First-principles data

* WZ InP, -3% biaxial strain in the (11-20) plane: GW (G0W0@PBE) calculated minimum direct band gap 1.402 eV [measured: InP (P63mc): band gap 1.42 eV (nanostructure, 300 K, photoluminescence)]
* trigonal W2MoO9 (P-3m1): r2SCAN+rVV10 calculated minimum direct band gap 0.832 eV
* cubic Cd4Al6O12S (I-43m), -2% uniaxial strain along [111]: PBE+D4 calculated minimum direct band gap 2.783 eV
* Al3B5N8 (Imm2): vdW-DF-C09 calculated minimum direct band gap 2.396 eV
* rhombohedral YGaN2 (R-3m): GW (G0W0@PBE) calculated minimum direct band gap 2.767 eV
* CdZnIn4O8 (F-43m), +2% biaxial strain in the (110) plane, other dimensions held: DFT (PBEsol) calculated minimum direct band gap 0.967 eV
* monoclinic Si7Ge4Sn3 (Cm): HSE06@PBE calculated minimum direct band gap 0.898 eV
* GaN: DFT-LDA calculated minimum direct band gap 1.973 eV [measured: band gap 3.39 eV (wurtzite, 298 K)]
* FeSi-type RuSi: AM05 calculated minimum direct band gap 0.318 eV [measured: band gap 0.26 eV (electrical transport)]
* monoclinic Ga2AlBN4 (Pm): GW (G0W0@PBE) calculated minimum direct band gap 3.869 eV
* tetragonal LuBiAl2O6 (P4/mmm), at 5 GPa: HSE06@PBE calculated minimum direct band gap 4.668 eV
* ordered Hf0.5Zr0.5S2, nanosheet, +6% biaxial strain in its plane: PBE0@PBE calculated minimum direct band gap 3.546 eV
* monoclinic Li2TaNbO6 (C2), +0.5% uniaxial strain along [010]: HSE06@PBE calculated minimum direct band gap 5.885 eV
* A-type Y2O3 (P-3m1), +1% biaxial strain in the (0001) plane: GW (G0W0@PBE) calculated minimum direct band gap 5.759 eV [measured: unstrained Y2O3 (Ia-3): band gap 5.6 eV (approximate)]
* ordered MoS0.5Se1.5, nanosheet: r2SCAN meta-GGA calculated minimum direct band gap 1.713 eV
* tetragonal Sr2HfZrO6 (I4/m): HSE06@PBE calculated minimum direct band gap 5.705 eV